DFT results

InCrO3 (space group R3c), +1% biaxial strain in the (10-10) plane; MACE-MPA-0 (machine-learned potential); strain energy Es: 1.894 meV per atom; mean biaxial stress (tension positive): 2.615 GPa
Ru4Rh (space group I4/mmm); PBEsol; calculated band-gap energy: 0.00 eV
BaSrZr2O6 (space group Amm2); LDA (remark: doubtful: it includes the strain energy of another functional's geometry); enthalpy of formation: -3.66 eV/atom
BaSrHf2O6 (space group P4/mmm), P4/mmm order with 33% unlike pairs; MACE-MPA-0 (machine-learned potential); E − E(Fm-3m ordering): -3.259 meV per atom
RbF (space group P63/mmc); SevenNet-0 (machine-learned potential); relative energy E_rel (reference: Pm-3m structure): -75.93 meV per atom
Fe2RuNi2 (space group R-3m); MACE-MPA-0 (machine-learned potential); softest optical mode frequency at q = 0 (negative if unstable): 56.75 1/cm
EuAu2CdGe (space group P4/nmm); PBE+U; enthalpy of formation: -0.40 eV/atom
ordered Zr0.25Ti0.75O2 (space group P-4m2), -1.2% biaxial strain in the (110) plane; HSE06; calculated lowest direct bandgap: 3.697 eV
Y2PTe2S (space group P-3m1), at 2 GPa; r2SCAN; D(E) averaged from about 0.2 eV below to about 0.2 eV above EF: 0.913 states/eV per atom
CeMg (space group Pm-3m); PET-OMat-S (machine-learned potential) (remark: without LO-TO splitting); highest Γ-point phonon frequency: 217 1/cm
K2SnO3 (space group Pnma), +1.5% biaxial strain in the (100) plane; PBEsol; lattice parameter a: 5.732 angstrom; lattice parameter b: 10.49 angstrom; lattice parameter c: 7.079 angstrom; ρ_calc: 3.821 g/cm3; avg. NN distance rNN: 2.230 angstrom; min. K–1NN distance: 2.672 angstrom; vs observed: K2SnO3 (Pnma): a = 5.74, b = 10.34, c = 7.14 Å (diffraction, on the paper's own axes); unstrained K2SnO3 (Pnma): density 3.83 g/cm³ (X-ray density, X-ray diffraction)
SrFeO2 (space group P4/mmm); PBEsol; D(E) averaged from about 0.2 eV below to about 0.2 eV above EF: 0.472 states/eV per atom; average vF: 3.543 10⁵ m/s; DOS spin polarization near EF: -62.10 %; max. atomic spin moment ms: 2.776 μB; vs observed: ordered moment 3.6 μB (for Fe, 10 K, neutron powder diffraction)
K2RbBiCl6 (space group Fm-3m); optB88-vdW; volume: 37.5 A^3/atom
ZrMoPd6 (space group Pmm2); EAM (force field) (remark: without LO-TO splitting); highest Γ-point phonon frequency: 214 1/cm
SnCdTe2 (space group R-3m); PBEsol; enthalpy of formation: -0.28 eV/atom
GeSi2C2Sn (space group P3m1); PBEsol; calculated band-gap energy: 0.00 eV